Q: What does GGA-PBEsol give for Ta3Nb5N8 (P3m1) (-1.6% biaxial strain in the (0001) plane)?
A: The D(E) averaged from about 0.4 eV below to about 0.4 eV above EF is 0.095 states/eV per atom, the total energy per atom referenced to zero strain is 14.27 meV atom⁻¹ and the direction-averaged in-plane stress σip (positive for tension) is -13.49 GPa.

Task: estimate the GGA-PBE result for K2AgBiI6 (Fm-3m) (at 2 GPa).
Answer: atomic volume 41.1 A^3/atom

Q: What does rev-vdW-DF2 give for Ge4SSe2Te (Pm, #6)?
A: The directional harmonic mean hole mass ⟨1/mh*⟩⁻¹ is 0.526 m0.

Task: estimate the GGA-PBEsol result for Cd2STe (P3m1, #156) ((0001) biaxial strain, ε∥ = +4.5%, ε⊥ = 0) (remark: without LO-TO splitting).
Answer: highest optical phonon frequency at Γ 237 cm⁻¹

Q: What does GGA-PBEsol give for cadmium chromate (CdCrO4) (I41/amd, #141)?
A: The atomic volume is 12.9 A^3/atom.
As measured, CdCrO4 (Cmcm) has a volume of 14.29 Å³/atom (diffraction).

Q: What does optB88-vdW give for Nb2CN (P4/mmm, #123) ((001) biaxial strain, ε∥ = +1%, ε⊥ = 0)?
A: The D(E) averaged from about 0.2 eV below to about 0.2 eV above EF is 0.455 states/eV per atom and the mean carrier speed at the Fermi energy is 7.706 10⁵ m/s.

Q: What does GGA-PBEsol give for tin selenide (SnSe) (P42/mmc, #131)?
A: The D(E) averaged from about 0.2 eV below to about 0.2 eV above EF is 0.553 states/eV per atom, the mean carrier speed at the Fermi energy is 5.751 10⁵ m/s, the elastic stiffness constant C11 is 43.58 GPa, the elastic stiffness constant C12 is 15.92 GPa, the elastic stiffness constant C13 is 32.48 GPa and the elastic stiffness constant C33 is 142.0 GPa.

Q: What does GGA-PBE give for TiSiC2 (Cm, #8)?
A: The d_min(C–first shell) is 1.862 Å and the maximum distance from C to its first-shell neighbors is 2.081 Å.

Q: What does revPBE+D3(BJ) give for ZnCdMgO3 (P3m1, #156) (remark: doubtful: it includes the strain energy of another functional's geometry)?
A: The formation energy is -1.58 eV atom⁻¹.

Q: What does MACE-MPA-0 (machine-learned potential) give for AlGaNSb (Pmc21, #26) (remark: doubtful: it relaxed to a cell whose proportions differ from the given one's by over 8%)?
A: The Hill shear modulus is 24.62 GPa and the VRH-averaged elastic modulus E is 66.96 GPa.

Q: What does optB88-vdW give for VMoW2S8 (Pmm2, #25) (remark: doubtful: it includes the strain energy of another functional's geometry)?
A: The formation energy is -1.05 eV atom⁻¹.

Task: estimate the GFN1-xTB (tight binding) result for WZ aluminum arsenide.
Answer: K0 67 GPa
Experimentally, AlAs (zincblende, F-43m) has a bulk modulus of 74 GPa.

Q: What does Stillinger-Weber (force field) give for Zn3CdS2Te2 (Cmm2, #35) ((010) biaxial strain, ε∥ = +2%, ε⊥ = 0)?
A: The total energy per atom referenced to zero strain is 10.12 meV atom⁻¹ and the direction-averaged in-plane stress σip (positive for tension) is 3.098 GPa.

Task: estimate the GGA-PBEsol result for Al5P3Sb2 (R3m, #160).
Answer: formation energy -0.31 eV atom⁻¹

Task: estimate the GGA-PBEsol result for NiSi2 (Fm-3m) (-0.8% biaxial strain in the (110) plane).
Answer: atomic volume 13.0 A^3/atom
Experiment gives unstrained NiSi2 (Fm-3m) a volume of 13.17 Å³/atom (diffraction).

Task: estimate the DFT-LDA result for Si3Ge2Sn (P3m1, #156) ((0001) biaxial strain, ε = -0.5%) (remark: without LO-TO splitting).
Answer: highest optical phonon frequency at Γ 476 cm⁻¹